Calculations on Ge1 La1 Ru2 Si1 [I4mm] with HSE06 yield a calculated energy gap of 0.00 eV.
Calculations on Al3 Cr1 O8 Zn2 [R-3m] with PET-OMat-S (machine-learned potential) yield a cell volume per atom of 10.0 A^3/atom.
Calculations on B2 Ce3 N3 Ni2 [I4/mmm] (under biaxial strain of +0.5% in the (001) plane) with HSE06 yield a density of states N(E) averaged over approximately E_F ± 0.2 eV of 0.548 states/eV per atom.
Calculations on Cr1 Se4 Te2 W2 [P3m1] (under 8 GPa pressure) with rev-vdW-DF2 yield a cell volume per atom of 19.7 A^3/atom.
Calculations on Sn3HfS3Se5 [P3m1] with HSE06 yield a calculated energy gap of 1.39 eV.
With LDA, we obtain for Si1 Ta1 W1 [P-62m] (remark: doubtful: it includes the strain energy of another functional's geometry) a heat of formation of -0.45 eV/atom.
With PBEsol, we obtain for Bi1 Cu1 O2 [P21/m] (biaxially strained by -2.25% in the (001) plane, cell otherwise fixed) a mean NN distance of 1.904 Å, a smallest first-neighbour distance of bismuth of 2.191 Å and a longest Bi bond length in the first coordination shell of 2.627 Å.
With PBEsol, we obtain for Ga4 Pd2 Sc3 [P-6] an elastic constant C33 of 121.0 GPa, an elastic constant C44 of 83.35 GPa, a Voigt-Reuss-Hill Poisson ratio ν_VRH of 0.278, a longitudinal wave speed c_L in a polycrystal of 5.227 km/s, a speed of sound (shear waves, polycrystal) of 2.898 km/s and an elastic Debye temperature θ_D of 374.1 K.
With LDA, we obtain for Cu2 Fe1 Ga1 [Fm-3m] (under 6 GPa pressure) a density of states N(E) averaged over approximately E_F ± 0.2 eV of 1.154 states/eV per atom, a ⟨v_F⟩ of 2.328 10⁵ m/s, a near-E_F spin polarization of -72.32 % and a maximum spin magnetic moment on a single atom of 2.258 μ_B.
With PBEsol, we obtain for L10 CoPt [P4/mmm] (+1% uniaxial strain along [001], other dimensions held) a density of states N(E) averaged over approximately E_F ± 0.2 eV of 1.084 states/eV per atom, a ⟨v_F⟩ of 3.847 10⁵ m/s, a near-E_F spin polarization of -62.65 %, a maximum spin magnetic moment on a single atom of 1.851 μ_B, an E_strain of 1.308 meV per atom and an axial stress under uniaxial loading (tensile positive) of 3.429 GPa. Experimentally, CoPt (P4/mmm) has an ordered moment of 1.7 μB (for Co, on a powder).
With PBEsol, we obtain for Fe1 Ni4 Pt3 [Pmm2] (remark: without LO-TO splitting) an ω_max(Γ) of 256 cm⁻¹.
With BLYP, we obtain for Cs2IrF6 [P-3m1] a cell volume per atom of 20.3 A^3/atom. Experimentally, it has a volume of 18.78 Å³/atom (296 K, diffraction).